Formula	Symmetry	System	Theory	Remark	Result	experiment
CaMnF6 (001) surface	Fm-3m	d_slab = 4.0 Å	PBEsol+U	-	net magnetization 0.38 Bohr magnetons per atom	-
La6GaSb2	-	(10-10) thin film, ~15 Å thick, indexed on the ordered crystal's axes, outermost La replaced by Y	DFT (PBEsol)	-	E_vac − EF 3.04 eV	-
Zr4TiZn (110) surface	P4/mmm	d_slab = 4.4 Å	MACE-MPA-0 (machine-learned potential)	-	surface energy σ 1.34 J m-2	-
ScSnO2	R-3m	neutral Sn interstitial, 28-atom cell, from the pure elements	r2SCAN meta-GGA	doubtful	E_f 3.73 eV	-
Be12Nb	I4/mmm	-	vdW-DF3-opt2	-	density of states N(E) averaged over approximately EF ± 0.4 eV 0.199 states/eV per atom	-
Cs2HgClBr3	Immm	(100) surface, 8.2 Å film	BEEF-vdW	-	computed bandgap energy 1.36 eV	-
Ti3NTe	Cmcm	neutral Te-on-Ti antisite (site 1 of 2), relative to the pure elements, supercell of 30 atoms	r²SCAN+SOC	doubtful: it includes the strain energy of another functional's geometry	E_f 5.15 eV	-
WSTe	R3m	2D slab, 2-layer slab	rVV10	-	energy of cleavage 0.47 J m-2	-
Ag2Al (001) surface	C2/c	d_slab = 6.9 Å	MGGAC	-	computed bandgap energy 0.00 eV	-
germanium diselenide	P3121	-	DD-RSH-CAM	-	computed bandgap energy 2.14 eV	GeSe2 (amorphous): optical gap 2.2 eV (optical absorption)
zirconium dodecaboride (001) surface	Fm-3m	d_slab = 11.0 Å	DFT (PBEsol)	-	surface energy σ 3.98 J m-2	-
tolbachite (copper(II) chloride)	-	-	rev-vdW-DF2	-	computed bandgap energy 0.00 eV	-
ZnAlAsS	R3m	-	DFT (PBEsol)	-	compression modulus 72 GPa	-
TiGeTe4	Cmc21	sheet, 1 layer	rVV10	-	harmonic mean of the directional hole effective masses 0.176 m_e	-
Bi4SiGeO10	Cm	-	SCAN	doubtful	average electron effective mass 0.58 m_e	-
NbPdZn2 (110) surface	P4/mmm	d_slab = 8.1 Å	r2SCAN meta-GGA	-	average nearest-neighbor distance 2.625 Å; film thickness t from the outermost nuclear positions 6.335 Å; smallest interatomic separation 2.587 Å	-
strontium oxychloride	P63mc	substitutional K impurity at the Sr site (10-fold site), sublattice concentration 1/16	DFT-LDA	-	computed largest eigenvalue gap in the neighborhood of the Fermi level 4.542 eV; computed energy gap between occupied and unoccupied states 0.000 eV	-
Cd5InHg2Zn4S12	Cm	near configuration	r2SCAN meta-GGA	-	minimum distance between the two indium atoms 4.046 Å	-
CaZnP (110) surface	C2/m	d_slab = 14.9 Å	r2SCAN meta-GGA	-	average nearest-neighbor distance 2.576 Å; film thickness t from the outermost nuclear positions 13.90 Å; smallest interatomic separation 2.336 Å	-
indium monosulfide	Pnnm	substitutional Rh impurity at the S site, sublattice concentration 1/16	r2SCAN meta-GGA	-	computed largest eigenvalue gap in the neighborhood of the Fermi level 1.288 eV; computed energy gap between occupied and unoccupied states 0.000 eV	undoped InS (orthorhombic, Pnnm): band gap 2.11 eV (single crystal, 10 K, optical absorption)
β-lead(II) oxide	-	substitutional Ta impurity at the Pb site, sublattice concentration 1/16	HLE17	-	computed largest eigenvalue gap in the neighborhood of the Fermi level 1.283 eV; computed energy gap between occupied and unoccupied states 0.000 eV	undoped PbO (β-PbO massicot, orthorhombic, Pbcm): band gap 2.7 eV
Ca5LaN4 (100) surface	C2/m	d_slab = 22.7 Å	r²SCAN+SOC	-	surface energy σ 0.61 J m-2	-
ScZrTe	P4/nmm	substitutional In impurity at the Sc site, sublattice concentration 1/8	r²SCAN+SOC	-	density of states N(E) averaged over approximately EF ± 0.4 eV 0.751 states/eV per atom	-
Fe2Co3NiPd2	P-1	-	DFT (PBEsol)	-	lattice constant a 2.575 Å; b-axis length 4.422 Å; c-axis length 8.428 Å; mass per unit volume 9.828 g/cm3; average nearest-neighbor distance 2.515 Å; Ni–neighbour distance averaged over the 12 closest atoms 2.554 Å	-
LaRuNiGa2 (100) surface	P4/nmm	d_slab = 8.7 Å	HSE06 hybrid DFT	-	E_vac − EF 3.77 eV	-
Fe8Pt (100) surface	I4/mmm	d_slab = 12.8 Å	r2SCAN meta-GGA	doubtful: it includes the strain energy of another functional's geometry	surface energy σ 2.43 J m-2	-
nickel pyrovanadate	C2/m	-	r2SCAN meta-GGA	-	Ni–neighbour distance averaged over the 6 closest atoms 2.069 Å	-
Fr2GeP2	Ibam	neutral P vacancy, 30-atom cell, from the pure elements	GAM	doubtful: it includes the strain energy of another functional's geometry	E_f 1.56 eV	-
Mg4Rh2AuCu	R-3m	neutral Mg vacancy (14-fold site), supercell of 32 atoms	r2SCAN meta-GGA	-	mean radial displacement of the defect's first coordination shell (positive outward) -0.056 Å; maximum host-atom displacement 0.123 Å	-
Zr4Te3Se	Pm	-	HSE06 hybrid DFT	-	mean atomic volume 23.3 Å³/atom	-
scheelite-type hafnium germanate	-	-	HSE06 hybrid DFT	-	mean atomic volume 10.3 Å³/atom	volume 10.34 Å³/atom (diffraction)
β-silver aluminate	-	substitutional B impurity at the Al site, sublattice concentration 1/8	r2SCAN meta-GGA	-	lattice constant a 5.317 Å; b-axis length 6.932 Å; c-axis length 5.325 Å; avg. dopant–NN distance (4 neighbors) 1.494 Å; volumetric strain based on volume per atom -3.632 %	-